{"formula": "As2O3", "sg": "P2_1", "measured": "As2O3 (phase not stated): band gap = 4.0 eV", "xc": "DD-r2SCANH with spin-orbit coupling", "calculated band gap [eV]": 5.37}
{"formula": "Na2Cu(C3H2O3N3)4·6H2O", "sg": "P-1", "xc": "HSE06", "calculated band gap [eV]": 4.21}
{"formula": "Ga2GeS", "sg": "I-42d", "xc": "HSE06", "calculated band gap [eV]": 1.64}
{"formula": "La-Co-Pd compound La6CoPd2", "sg": "P-62m", "xc": "r2SCAN", "calculated band gap [eV]": 0.00}
{"formula": "CdIn4Sb4Se", "sg": "Cm", "xc": "r2SCAN", "calculated band gap [eV]": 0.13}
{"formula": "ordered As2Te2.5Se0.5", "sg": "Cm", "xc": "r2SCAN+rVV10", "calculated band gap [eV]": 0.32}
{"formula": "yttrium copper telluride YCu2Te3", "sg": "C2/m", "xc": "PBEsol", "calculated band gap [eV]": 0.00}
{"formula": "Ca6Ge2O", "sg": "P2_1/c", "xc": "r2SCAN", "calculated band gap [eV]": 0.58}
{"formula": "CaSi7P10", "sg": "P1", "xc": "HSE06", "calculated band gap [eV]": 1.59}
{"formula": "TlAsO2", "sg": "Pbcm", "xc": "r2SCAN", "calculated band gap [eV]": 2.85}
{"formula": "Li2ZrWO6", "sg": "R3", "xc": "HSE06", "calculated band gap [eV]": 4.73}
{"formula": "LiGaS2", "sg": "Pna21", "measured": "band gap = 4.15 eV (orthorhombic Pna21, single crystal, optical absorption)", "xc": "DD-r2SCANH with spin-orbit coupling", "calculated band gap [eV]": 5.05}
{"formula": "NbBO4", "sg": "I-4", "xc": "G0W0 with spin-orbit coupling", "calculated band gap [eV]": 7.41}
{"formula": "Cu16Cd8Sn7MoTe32", "sg": "I-42m", "xc": "HSE06", "calculated band gap [eV]": 0.83}
{"formula": "beryllium tin phosphide BeSnP2", "sg": "I-42d", "xc": "HSE06", "calculated band gap [eV]": 1.63}
{"formula": "Bi24IrSb7Se48", "sg": "Cm", "xc": "HSE06", "calculated band gap [eV]": 1.16}